Calculated properties

formula, space group, system, functional, remark, result, experiment
CaPdO3, P63/mmc, at 8 GPa, HSE06 hybrid DFT, -, theoretical minimum vertical band gap 3.397 eV; direction-averaged hole mass m_h (harmonic mean) 2.037 m_e, -
Pb4GeS5, I4, -, optB88-vdW, -, theoretical minimum vertical band gap 0.698 eV, -
HfZr2S6, P-31m, -, HSE06+D3(BJ), -, theoretical minimum vertical band gap 2.428 eV, -
Sn2Ge2SeTe3, Pm, +1.6% uniaxial strain along [010], HSE06 hybrid DFT, -, theoretical minimum vertical band gap 0.833 eV, -
Hf2Pt2S3Se5, P3m1, at 4 GPa, HSE12s, doubtful: the gap is so narrow that the bands may be crossed or inverted, theoretical minimum vertical band gap 1.238 eV, -
lead sulfide (PbS), R3m, -, HSE06 hybrid DFT, -, theoretical minimum vertical band gap 2.237 eV, "PbS (rocksalt, Fm-3m): smallest direct gap = 0.41 eV (300 K)"
InAl2P3, C2/m, -, HSE06 hybrid DFT, -, theoretical minimum vertical band gap 1.323 eV, -
gallium dibromide (GaBr2), C2/m, under 1.5 GPa, HSE06 hybrid DFT, -, theoretical minimum vertical band gap 3.430 eV; direction-averaged hole mass m_h (harmonic mean) 0.826 m_e; median energy of optical excitations 7.759 eV, -
C4H6N4O3Se2, P-1, under 1 GPa, HSE06+D3, -, theoretical minimum vertical band gap 4.219 eV, -
Ru2As3Bi, Pm, -, HSE06 hybrid DFT, -, theoretical minimum vertical band gap 1.017 eV; median energy of optical excitations 3.509 eV, -
C8H4N2S2, P21/c, -, HSE06+D3, -, theoretical minimum vertical band gap 3.872 eV; direction-averaged hole mass m_h (harmonic mean) 3.010 m_e, -
MgHg2Be2Te5, R3m, under 1 GPa, HSE06 hybrid DFT, -, theoretical minimum vertical band gap 1.416 eV, -
zinc selenide (ZnSe), P42/mnm, (100) plane strained biaxially by +1.5%, GLLB-SC, -, theoretical minimum vertical band gap 2.237 eV, "unstrained ZnSe (cubic, F-43m): band gap = 2.8 eV"
ScCuS2, R-3m, -, DFT-LDA, -, theoretical minimum vertical band gap 1.732 eV, ScCuS2 (P3m1): smallest direct gap = 2.3 eV (optical absorption)
Na2MnSiSe4, P-4, (100) plane strained biaxially by +1%, HSE06 hybrid DFT, -, theoretical minimum vertical band gap 2.934 eV; maximum local spin moment 4.425 μB, -
Li2SiTe3, P31m, -, MGGAC, -, theoretical minimum vertical band gap 0.751 eV, -
CuGa2PS2, I-4m2, [001] axis strained uniaxially by +3%, HSE06 hybrid DFT, -, theoretical minimum vertical band gap 1.630 eV; direction-averaged hole mass m_h (harmonic mean) 0.404 m_e, -
OsO4, C2/c, at 1.5 GPa, LAK, -, theoretical minimum vertical band gap 3.675 eV, -
face-centered cubic Rn, -, -, MS2, -, theoretical minimum vertical band gap 5.534 eV, -
ZnInAlSeTe3, P1, -, r2SCAN meta-GGA, -, theoretical minimum vertical band gap 1.642 eV, -
C2N2S2Se, Pnma, (001) plane strained biaxially by +2.4%, HSE06+D3(BJ), -, theoretical minimum vertical band gap 3.435 eV, -
CdAl4SbAs3Se, Pm, (100) plane strained biaxially by +2.25%, PBE0-1/3, -, theoretical minimum vertical band gap 2.588 eV, -
Cs2PdH6, Fm-3m, -, WC, -, theoretical minimum vertical band gap 3.559 eV, -
SbNbO4, Cmc21, -, DFT (PBEsol), -, theoretical minimum vertical band gap 2.357 eV, SbNbO4 (Pna21): band gap = 3.1 eV (powder)
Mg2HgCdTe4, P3m1, in the unit cell of Mg2HgZnTe4, DFT (PBEsol), -, theoretical minimum vertical band gap 0.696 eV, -
magnesium cobaltite (MgCo2O4), Fd-3m, -, HSE06 hybrid DFT, -, theoretical minimum vertical band gap 4.178 eV, -
Cd2GeSiN4, I-42m, "+3% biaxial strain in the (001) plane, other dimensions held", r2SCAN meta-GGA, -, theoretical minimum vertical band gap 0.680 eV, -
C3H9ClSi, P21/m, at 2 GPa, DFT-LDA, -, theoretical minimum vertical band gap 6.009 eV, -
zinc selenate (ZnSeO4), I41/a, in the unit cell of ZnMoO4, vdW-DF3-opt2, -, theoretical minimum vertical band gap 1.559 eV, -
AgGa2PSe2, I-4m2, -, r2SCAN meta-GGA, -, theoretical minimum vertical band gap 0.734 eV, -
CsKTeF6, P312, -, BLYP, -, theoretical minimum vertical band gap 4.290 eV, -
strontium molybdate (SrMoO4), I41/amd, -, DD-PBE0, -, theoretical minimum vertical band gap 6.930 eV, -